Simulation summary

Compound	Symmetry	Case	Method	Remark	Result	observed
Hg2TeS	R-3m	-	r2SCAN	doubtful	cell length c 20.47 Å	-
SiO2	C2221	biaxial ε∥ = +2%, (001) plane	r2SCAN	doubtful	cell length c 8.223 Å; (001) out-of-plane strain 0.241 %	SiO2 (C2221): a = 5.034, b = 8.755, c = 8.212 Å (diffraction, on the paper's own axes)
RuCo3GeSi3	R3	+0.8% uniaxial strain along [11-20]	PBE	-	cell length c 8.006 Å; D_calc 7.535 g/cm^3; mean NN distance 2.345 Å; smallest first-neighbour distance of ruthenium 2.417 Å; longest Ru–X distance (X = first-shell neighbor) 2.868 Å; strain averaged over the two transverse directions -0.229 %	-
LiMg6MnO8	P4/mmm	biaxial ε∥ = -1%, (100) plane	PBEsol	-	cell length c 8.315 Å; D_calc 3.818 g/cm^3; mean NN distance 2.006 Å; smallest first-neighbour distance of lithium 2.077 Å; longest Li–X distance (X = first-shell neighbor) 2.257 Å; (100) out-of-plane strain 0.714 %	-
In4NAs3	R3m	+1.2% biaxial strain in the (10-10) plane	LDA	-	cell length c 40.80 Å; D_calc 5.957 g/cm^3; mean NN distance 2.432 Å; smallest first-neighbour distance of nitrogen 2.145 Å; longest N–X distance (X = first-shell neighbor) 2.422 Å; (10-10) out-of-plane strain -1.150 %	-
MgScSe2I	I-4m2	4.5 GPa	r2SCAN	doubtful	cell length c 15.91 Å	-
Sn2CGe	R3m	biaxial ε∥ = -1%, (10-10) plane	PBE	-	cell length c 19.93 Å; D_calc 5.905 g/cm^3; mean NN distance 2.340 Å; smallest first-neighbour distance of germanium 2.568 Å; longest Ge–X distance (X = first-shell neighbor) 2.663 Å; (10-10) out-of-plane strain 0.813 %	-
InAl3P4	R3m	biaxial ε∥ = +1.5%, (10-10) plane	PBE	-	cell length c 39.55 Å; D_calc 2.936 g/cm^3; mean NN distance 2.419 Å; smallest first-neighbour distance of indium 2.513 Å; longest In–X distance (X = first-shell neighbor) 2.602 Å; (10-10) out-of-plane strain -0.972 %	-
Y2PCl3	P4/mmm	biaxial ε∥ = -3%, (100) plane	PBEsol	-	cell length c 5.066 Å; D_calc 3.547 g/cm^3; mean NN distance 2.572 Å; smallest first-neighbour distance of chlorine 2.533 Å; longest Cl–X distance (X = first-shell neighbor) 2.747 Å; (100) out-of-plane strain 0.547 %	-
δ-MgB2H8	-	biaxial ε∥ = -1%, (100) plane	r2SCAN	-	cell length c 5.526 Å; D_calc 0.973 g/cm^3; mean NN distance 1.287 Å; smallest first-neighbour distance of boron 1.205 Å; longest B–X distance (X = first-shell neighbor) 1.220 Å; (100) out-of-plane strain 1.177 %	unstrained MgB2H8 (P42nm): a = 5.44, c = 6.15 Å (synchrotron powder X-ray diffraction); unstrained MgB2H8 (δ, P42nm): density = 0.987 g/cm³
Al8Te3Se3S2	Pm	-	r2SCAN+D3(BJ)	doubtful	cell length c 16.72 Å	-
tetragonal SrHfO3	I4/mcm	+2.25% uniaxial strain along [100]	PBE	-	cell length c 8.293 Å; D_calc 7.415 g/cm^3; mean NN distance 2.198 Å; smallest first-neighbour distance of strontium 2.651 Å; longest Sr–X distance (X = first-shell neighbor) 2.954 Å; strain averaged over the two transverse directions -0.509 %	unstrained SrHfO3 (orthorhombic perovskite, Pnma): density = 7.6 g/cm³